CdGaSbTe (space group R3m) by AMSET without the carriers' screening of phonons (r2SCAN's bands fitted to HSE06's, with spin-orbit coupling) -> AMSET hole drift mobility at T = 600 K 128 cm²/Vs, p-type PF_max (AMSET, 600 K) 21.5 μW/(cm K²), p-type Seebeck coefficient S (10¹⁹ cm⁻³, 600 K, AMSET) 290 μV/K, peak p-type ZT at 600 K with an assumed lattice thermal conductivity 0.64, hole mobility μh at 600 K along the second-highest-mobility axis (AMSET) 165 cm²/Vs, polar optical phonon scattering rate of holes in the pure crystal at 600 K 36.0 per ps
CuZn2InSe4 (space group I-42m) by a model fitted to full electron-phonon transport (PBEsol, on bands fitted to HSE06's) -> n-type PF_max 11 μW/(cm K²)
hexagonal LaNiSb (space group P6_3/mmc, no. 194) by r2SCAN meta-GGA -> average screening contribution to the Ni 2p3/2 shift 0.00 eV
rhombohedral Tl2Sb3Te6 (space group R-3m, no. 166), start: r²SCAN by G0W0@r2SCAN -> G0W0 quasiparticle weight at the Fermi level (r2SCAN starting point) 0.726, G0W0/r2SCAN relative band narrowing at EF -1 %, G0W0 occupied bandwidth (r2SCAN starting point) 6.05 eV
rhombohedral SrZr3N4 (space group R-3m, no. 166) by r2SCAN meta-GGA -> enthalpy of formation -1.8 eV atom⁻¹
tetragonal SnVO4 (space group P-42_1m, no. 113) by r2SCAN+U -> modulus of elasticity in shear 115 GPa, E-modulus 297 GPa
cubic Rh4Zn3As (space group Im-3m, no. 229) by r2SCAN meta-GGA -> volume per atom 13 A^3/atom
orthorhombic perovskite YInO3 by DD-r2SCANH with spin-orbit coupling -> calculated electronic band gap 5.3 eV; vs observed: YInO3 (P63cm): band gap 3.8 eV (powder, diffuse reflectance edge)
pyrite-type CdSe2, temperature: 600, bands: hse06, doping: 19 by Boltzmann transport with scattering in proportion to the density of states (r2SCAN's bands fitted to HSE06's, with spin-orbit coupling) -> thermopower at n = 10¹⁹ cm⁻³ and T = 600 K with a scattering rate proportional to the density of states -408 μV/K, Seebeck coefficient α at nh = 10¹⁹ cm⁻³ and T = 600 K with relaxation time τ ∝ 1/DOS 369 μV/K
rhombohedral Ge8Te7Se (space group R3m, no. 160) by r2SCAN+rVV10 -> volume per atom 27 A^3/atom
2H-GaP by G0W0@r2SCAN -> onset of fast impact ionization (II) by conduction electrons in one-shot GW 5.75 eV, calculated G₀W₀ bandgap Eg entering the impact ionisation rates 2.28 eV, onset of fast hole impact ionization (II) in one-shot GW 5.5 eV, one-shot GW lifetime of electrons 15 eV above the bottom of the conduction band 0.51 fs; vs observed: GaP (P63mc): band gap 2.19 eV (nanostructure, film, 10 K, photoluminescence excitation)
tetragonal La2O2Te (space group I4/mmm, no. 139) by r2SCAN meta-GGA -> enthalpy of formation -3.3 eV atom⁻¹